Within r2SCAN+rVV10, orthorhombic HgIr2La3C2 (Pmmm) is found to have an E_form of -0.61 eV atom⁻¹.
Hg2AsI (Pmma) was studied in r2SCAN+D4, where its V/N equals 33.1 Å3/atom.
hexagonal HgPdLa (P-62m) was studied in anisotropic Eliashberg theory in PBEsol, where its superconducting transition temperature from anisotropic Eliashberg theory equals 0.5 K.
Within r²SCAN, tetragonal CsB3O5 (P41212) is found to have a r2SCAN high-frequency relative permittivity of 2.23.
As measured, CoSbS (Pbca) has a thermal conductivity of 7.86 W/(m K) (polycrystal, 98% dense, 300 K, laser flash with DSC heat capacity). cubic CoSbS (P213) was studied in Boltzmann equation in r2SCAN, where its average κL (r2SCAN, 300 K) equals 14.7 W/m-K.
rhombohedral Bi4Sn2Pt5 (R-3m) was studied in LDA, where its V/N equals 22.6 Å3/atom.
Within a learned potential, quasi-harmonic to first order, on a structure that the potential relaxed and DFT didn't, orthorhombic GaZnCu2 (Pnma) is found to have an αL (directional avg., 300 K, ML potential) of 19.7 ×10⁻⁶ K⁻¹, a thermodynamic Grüneisen parameter at room temperature computed with a machine-learned interatomic potential of 2.21, a constant-volume temperature derivative of pressure at room temperature from a machine-learned force field of 6.73 MPa/K, a linear thermal expansion coefficient along the a axis at room temperature from a machine-learning potential of 22.7 ×10⁻⁶ K⁻¹, a MLIP-predicted axial thermal expansion coefficient αb at room temperature of 15.0 ×10⁻⁶ K⁻¹ and an αc (300 K, MLIP) of 21.3 ×10⁻⁶ K⁻¹.
Within r²SCAN, BaAgPb (P-6m2) is found to have a ħω_p (r²SCAN) of 2.35 eV, a line resistivity at 8 nm linewidth and 300 K (square cross-section, r2SCAN) of 89.7 μΩ cm, a r2SCAN electron-phonon resistivity at 77 K in the Ziman approximation of 16.46 μΩ cm, a temperature coefficient of the phonon-limited resistivity at room temperature in r2SCAN of 0.34 % per K, a Drude transport lifetime τtr at room temperature of 12.8 fs and a resistivity anisotropy ρ_max/ρ_min (r2SCAN) of 3.25.
Within r²SCAN, orthorhombic RhBaSi (Pnma) is found to have a magnetic moment of 0.00 μB/atom.
monoclinic Sn2CdSrO6 (C2/m) was studied in HSE06, where its E_form equals -1.80 eV atom⁻¹.
trigonal Zn2Hg2LaCs (P-3m1) was studied in r²SCAN, where its calculated Eg equals 0.00 eV.
Within r2SCAN+rVV10, triclinic PbK2O2 (P-1) is found to have a me* of 0.85 m_e.
SbCO2I3 (P4/mmm) was studied in r2SCAN+rVV10, where its E_form equals -0.67 eV atom⁻¹.
Within r²SCAN, monoclinic Mo4WTe4Se6 (Cm) is found to have a high-frequency dielectric constant of 12.85, a lowest optical phonon frequency of 44 1/cm, a maximum phonon frequency ω_max at Γ (with NAC) of 338 1/cm, a maximum principal refractive index n_max of 4.05 and a mean Born effective charge Z* of tungsten of -1.83 e.
triclinic Sn3Cd3La2O12 (P-1) was studied in r²SCAN, where its VB1–VB2 splitting at the VBM equals 0.34 eV, its minimum energy separation to the next conduction band for states near the CBM equals 2.42 eV, its minimum VB1–VB2 splitting over states near the VBM equals 0.25 eV, its energy separation between the CBM and the opposite-spin conduction band edge equals 0.00 eV and its energy separation between the VBM and the opposite-spin valence band edge equals 0.00 eV.
Within r²SCAN, Ca2ZnWO6 (P21/c) is found to have a hole effective mass in the heaviest direction of 2.66 m_e, a VB1–VB2 splitting at the VBM of 0.08 eV, a minimum energy separation to the next conduction band for states near the CBM of 0.05 eV, a minimum VB1–VB2 splitting over states near the VBM of 0.00 eV, an energy separation between the CBM and the opposite-spin conduction band edge of 0.00 eV and an energy separation between the VBM and the opposite-spin valence band edge of 0.00 eV.
In the lab, SrHCl (P4/nmm) shows a volume of 19.50 Å³/atom (diffraction). Within r²SCAN, tetragonal SrHCl (P4/nmm) is found to have a V/N of 19.6 Å3/atom.
orthorhombic Sn2MnF6 (Ccc2) was studied in r2SCAN, an upper bound, where its polar well depth equals 27.8 meV atom⁻¹ and its polarization switching barrier equals 27.8 meV atom⁻¹.
Measurements on HgLa (Pm-3m) find a volume of 28.85 Å³/atom (diffraction). Within r2SCAN+rVV10, CsCl-type HgLa (Pm-3m) is found to have a V/N of 29.0 Å3/atom.
Within r²SCAN, monoclinic PdTe5 (P2/m) is found to have an E_form of -0.13 eV atom⁻¹.
tetragonal Na2CsBP2 (I4/mmm) was studied in r²SCAN, where its r2SCAN high-frequency relative permittivity equals 4.46.
LiCaPdH3 (P63/m) was studied in r²SCAN, where its magnetic moment equals 0.00 μB/atom.
Within PBEsol, a (221)-oriented surface of cubic BiSnNb6 (Pm-3) is found to have a vacuum work function of 3.88 eV.
monoclinic CuLaTeSe (P21/m) was studied in r²SCAN (remark: without LO-TO splitting), where its highest optical phonon frequency at Γ equals 179 1/cm.
orthorhombic InCa2N (Cmcm) (wavelength: 633, thickness: 10) was studied in r2SCAN+rVV10, where its b* value equals 3, its chroma C* equals 4, its solar-weighted absorptance of a planar surface equals 52 %, its luminous transmittance in daylight (10 nm film) equals 41 %, its bandwidth of hyperbolic dispersion equals 1.19 eV and its reflectance contrast between polarisations at 633 nm equals 25 points.
hexagonal PbTi2C (P63/mmc) was studied in r2SCAN+rVV10, from the optical spectrum, where its ωp,intra equals 4.50 eV.
Within r2SCAN+rVV10, rhombohedral Ta2TlS4 (R-3m) is found to have an E_form of -1.09 eV atom⁻¹.
Within r2SCAN+rVV10, HgVO3 (P-1) is found to have a mass density of 7.09 g cm⁻³, an E_hull (compound itself excluded from the hull) of -22 meV atom⁻¹ and an E_coh per atom of 4.76 eV atom⁻¹.
cubic TiTl2Cl6 (Fm-3m) (temperature: 600, doping: 21) was studied in a constant relaxation time in r2SCAN, where its thermopower at 600 K for electron doping of 10²¹ cm⁻³ within the constant scattering time approximation equals -188 μV K⁻¹ and its p-type Seebeck coefficient S (CRTA, p = 10²¹ cm⁻³, T = 600 K) equals 175 μV K⁻¹.
Within r2SCAN+rVV10, Zn2Se4O9 (C2) is found to have a V/N of 13.5 Å3/atom.
trigonal RePbO4I (P3m1) was studied in r2SCAN+rVV10, where its E_form equals -1.47 eV atom⁻¹.
monoclinic TiHfO4 (C2/c) was studied in r²SCAN, where its magnetic moment equals 0.00 μB/atom.